Simulation summary

Crystal & Symmetry & Case & Method & Remark & Result & expt. \\
\hline
rhombohedral InCuSe$_{2}$ & R$\bar{3}$m & +3% (0001) biaxial strain & HISS & - & energy relative to the unstrained structure 15.46 meV per atom; average in-plane stress (tensile positive) 3.905 GPa & - \\
monoclinic RhPtCa$_{2}$Si$_{2}$ & P2$_{1}$/m & - & PET-OMat-S (machine-learned potential) & - & volume per atom 20.1 Å³/atom & - \\
BaGaO3 & Pm-3m & - & r2SCAN-L & - & volume per atom 12.9 Å³/atom & - \\
tetragonal Si$_{3}$CGe$_{2}$ & P$\bar{4}$m2 & - & HSE06 & - & density of states N(E) averaged over approximately E$_{F}$ ± 0.4 eV 0.042 states/eV per atom & - \\
monoclinic Al$_{5}$NbTi$_{6}$ & P2/m & [100], [010] shear strain component = +4.5% & TM & - & density of states N(E) averaged over approximately E$_{F}$ ± 0.4 eV 0.831 states/eV per atom & - \\
rhombohedral NiTi$_{3}$S$_{6}$ & R$\bar{3}$ & - & GFN1-xTB (tight binding) & doubtful: it relaxed to a cell whose proportions differ from the given one's by over 8% & density of states N(E) averaged over approximately E$_{F}$ ± 0.2 eV 2.055 states/eV per atom & - \\
InZr4TiN4 & Cm & - & r2SCAN & - & formation energy per atom -1.05 eV/atom & - \\
monoclinic ZnCdMg$_{2}$Te$_{4}$ & Cm & - & vdW-DF-cx & - & computed bandgap 1.37 eV & - \\
tetragonal InAu$_{2}$Zr$_{3}$ & P4/mmm & uniaxial strain ∥ [001]: -1% & r2SCAN & - & density of states N(E) averaged over approximately E$_{F}$ ± 0.2 eV 0.843 states/eV per atom; longitudinal stress in uniaxial tension (+) or compression (−) -0.903 GPa & - \\
cubic InRhFeHf & F$\bar{4}$3m & - & SCAN & - & density of states N(E) averaged over approximately E$_{F}$ ± 0.2 eV 0.188 states/eV per atom; average Fermi velocity 2.073 10⁵ m/s & - \\
orthorhombic PdW$_{4}$ & Fmmm & - & EAM (force field) & - & isotropic shear modulus μ (Hill approximation) 118.6 GPa; aggregate Young's modulus Y (VRH) 310.2 GPa; ν$_{VRH}$ 0.308; longitudinal wave velocity of the polycrystalline aggregate 4.956 km s⁻¹; transverse sound velocity v$_{t}$ of the polycrystalline aggregate 2.610 km s⁻¹; θ$_{D}$ from the mean sound velocity 344.4 K & - \\
rhombohedral Co$_{9}$Zr$_{2}$Hf & R$\bar{3}$m & - & PBEsol & - & formation energy per atom -0.29 eV/atom & - \\
tetragonal AlCrLa$_{2}$O$_{6}$ & P4/mmm & - & r2SCAN & not the ground state & formation energy per atom -3.37 eV/atom & - \\
orthorhombic CO$_{2}$ & Pnma & - & LDA & without LO-TO splitting & highest phonon wavenumber at q = 0 (without LO–TO splitting) 2428 cm-1 & CO2 (alpha-CO2 (cubic), Pa-3): highest zone-centre phonon 2344 cm⁻¹ (film, 65 K, infrared transmission spectroscopy) \\
cubic Cs$_{2}$PF$_{6}$ & Fm$\bar{3}$m & - & SevenNet-0 (machine-learned potential) & - & formation energy per atom -2.66 eV/atom & - \\
rhombohedral AlGa$_{4}$N$_{2}$As$_{3}$ & R3m & uniaxial strain ∥ [1$\bar{1}$00]: +1% & r2SCAN & - & mean ε$_{trans}$ -0.307 % & - \\
orthorhombic Au$_{2}$Cs$_{4}$PAs & Amm2 & - & r2SCAN & - & computed bandgap 1.02 eV & - \\
Fe4TiSi3 & P4/mmm & +1% biaxial strain in the (001) plane & LDA & - & density of states N(E) averaged over approximately E$_{F}$ ± 0.2 eV 0.279 states/eV per atom & - \\
alpha-cristobalite GeO$_{2}$ & P4$_{1}$2$_{1}$2 & uniaxial strain ∥ [110]: -2.4% & PBEsol & - & computed lowest direct band-gap energy E$_{dir}$ 3.377 eV & unstrained GeO2 (rutile, P42/mnm): band gap 4.68 eV (10 K, optical absorption) \\
pseudowollastonite-type SrSiO$_{3}$ & - & ε$_{biax}$ = -1.5% in the (010) plane, all other strains zero & PBE0 & - & computed lowest direct band-gap energy E$_{dir}$ 7.328 eV & - \\
tetragonal Pd$_{6}$YSb & P4/mmm & - & optB88-vdW & doubtful: it includes the strain energy of another functional's geometry & formation energy per atom -0.60 eV/atom & - \\
trigonal Hg$_{2}$CdTe$_{3}$ & P$\bar{3}$m1 & - & PBEsol & doubtful & density of states N(E) averaged over approximately E$_{F}$ ± 0.2 eV 0.498 states/eV per atom & - \\
trigonal Fe$_{4}$MoTa & P$\bar{3}$m1 & - & PBEsol & doubtful & formation energy per atom -0.16 eV/atom & - \\
hexagonal SiC & P6$_{3}$/mmc & - & HSEsol & - & computed lowest direct band-gap energy E$_{dir}$ 1.798 eV & SiC (3C, F-43m): smallest direct gap 6.0 eV (298 K) \\
Zr2N2Te & Immm & - & HSE06 & - & largest Te–ligand distance in the first coordination shell 2.983 Å & - \\
hexagonal In$_{4}$AuPd$_{7}$ & P$\bar{6}$m2 & - & PBEsol & - & formation energy per atom -0.45 eV/atom & - \\
cubic IrSrBa$_{2}$Se$_{6}$ & Fm$\bar{3}$m & - & HSE06 & doubtful: it includes the strain energy of another functional's geometry & formation energy per atom -1.08 eV/atom & - \\
monoclinic Pd$_{2}$SeS$_{3}$ & P2$_{1}$ & -0.8% (001) biaxial strain & r2SCAN+rVV10 & - & largest Se–ligand distance in the first coordination shell 2.428 Å; strain along the (001) plane normal 1.505 % & - \\
hexagonal InZr$_{3}$N$_{2}$ & P6$_{3}$/mmc & at p = 4 GPa & r2SCAN & - & volume change -2.222 % & - \\
CuAlS2 & R3m & - & optB88-vdW & - & formation energy per atom -0.90 eV/atom & - \\
monoclinic AgSbS$_{16}$F$_{6}$ & C2/c & at p = 1 GPa & DD-r2SCANH & - & computed bandgap 4.29 eV & - \\
monoclinic Al$_{8}$Ga$_{2}$P$_{4}$Sb$_{5}$As & C2 & +1% (001) biaxial strain & PBEsol & - & harmonic average of the effective mass of holes over crystal directions 0.195 mₑ; energy relative to the unstrained structure 1.454 meV per atom; average in-plane stress (tensile positive) 0.958 GPa & - \\